Computed values

* marcasite-type RuTe2 (Pnnm): GGA-PBE volume 24 Å³/atom; vs experimental value: volume = 22.66 Å³/atom (diffraction)
* Si-II: AM05 volume 15 Å³/atom; vs experimental value: Si (Fd-3m): volume = 20.02 Å³/atom (diffraction)
* hexagonal BN, at 1.5 GPa: mBJ (remark: doubtful) hole mass (harmonic mean over directions) 1.308 m_e
* Ga3Sb2As (P3m1), -0.75% biaxial strain in the (0001) plane: GGA-PBEsol density of states within about 0.2 eV of the Fermi level 0.028 states/eV per atom, energy relative to the unstrained cell 1.316 meV/atom, mean in-plane stress, positive in tension -0.972 GPa
* Sc2Ga2AlN5 (R3m): MACE-MPA-0 (machine-learned potential) lowest optical phonon at the zone centre (negative if imaginary) 79.24 cm⁻¹
* magnesium tin nitride (MgSnN₂) (P3m1): GGA-PBE (remark: doubtful) elastic constant C44 48.52 GPa, Poisson's ratio (Hill average) 0.287, longitudinal speed of sound in a polycrystal 6.191 km/s, transverse speed of sound in a polycrystal 3.386 km/s, elastic Debye temperature 461.5 K
* Cd3Zn3S4Se2 (P3m1), -3% biaxial strain in the (0001) plane: HSE06@PBE calculated band gap 1.4 eV
* gallium aluminum nitride (GaAlN₂) (P3m1), P3m1-ordered, unlike-pair fraction 17%: GGA-PBE energy of formation -0.9 eV/atom
* MgSnBi₂ intermetallic (R3m): PET-OMat-S (machine-learned potential) shear modulus (Hill average) 9.69 GPa, Young's modulus (Hill average) 26.22 GPa, elastic constant C11 47.72 GPa, elastic constant C12 24.70 GPa, elastic constant C13 18.49 GPa, elastic constant C33 48.05 GPa
* Mn₂P₃O₁₀ (P2₁/m): PBE+U lattice constant a 4.772 Å, lattice constant b 8.653 Å, lattice constant c 9.124 Å, β of the conventional cell 100.0 °
* Zn₅Se₄Te (I-4m2): PET-OMat-S+D3(BJ) (machine-learned potential) volume 24 Å³/atom
* CoAg₂Cu intermetallic (P-6m2): PET-OMat-S (machine-learned potential) bulk modulus 118 GPa